defect chalcopyrite cadmium thiogallate [I-4] by r2SCAN+rVV10 → m_e* 0.25 m_e [expt.: electron mass 0.21 m_e (single crystal, along c, 10 K, analysis of measured exciton spectra)]
AlSiCN [P3m1] by a learned potential, at 300 K with vibrations, on a structure that the potential relaxed and DFT didn't → mean atomic volume at T = 300 K from a machine-learned force field with lattice vibrations 10.42 Å^3/atom
RbBe2F5 (rubidium beryllium fluoride) [R32] by r2SCAN meta-GGA → volumetric mass density 2.76 g/cm³, E_compound − E_competing phases 8 meV per atom
Li2Ca3Ge2Te6 [R-3m] by HSE06 hybrid DFT → computed band gap 2.1 eV
zinc cyanamide [P42/mmc] by DFT (PBEsol) → volumetric mass density 3.42 g/cm³
CsK3AuSb [Cmcm] by r2SCAN meta-GGA → magnetic moment per atom 0.0 μB per atom
tellurium dioxide [P41212] by G0W0 from r2SCAN (with r2SCAN's spin-orbit coupling added) → computed spin-orbit-corrected G0W0 minimum direct gap 5.36 eV, computed energy of the minimum direct gap above E_g in G₀W₀ with SO coupling 0.19 eV
ZnAl2S4 [Fd-3m] by r2SCAN+rVV10 → formation energy -1.2 eV atom⁻¹
La2Bi3Te3I9 [Cm] by HSE06+D3 → computed band gap 1.1 eV
Ag2Cu2Ga6O9 (silver copper gallium oxide) [P21/m], wavelength: 808, thickness: 10 by r2SCAN meta-GGA → reflectance difference between polarizations at 808 nm 15 points, mean absorption cross section per unit volume of a small sphere in water at wavelengths from 400 to 700 nm 28.7 μm² per μm³, mean absorption cross section per unit volume of a small sphere in water at wavelengths from 700 to 1350 nm 27.8 μm² per μm³, average interband ε_2 from 800 to 2500 nm 8.2
Li2Ti8O17 (lithium titanium oxide) [C2/m] by r2SCAN+rVV10 → magnetic moment per atom 0.0 μB per atom
ZrTiTe4 (zirconium titanium telluride) [P-3m1] by r2SCAN+rVV10 → volume per atom 29 Å^3/atom
Mg3Pd2AuH3 [Pmmm] by r2SCAN meta-GGA → magnetic moment per atom 0.0 μB per atom
MoTcCH [R3m] by r2SCAN meta-GGA → volume per atom 9 Å^3/atom
Mg2Al2Se4S [P-3m1] by rev-vdW-DF2 → volume per atom 23 Å^3/atom
IrAsTe [Pmn21] by r2SCAN meta-GGA → formation energy -0.5 eV atom⁻¹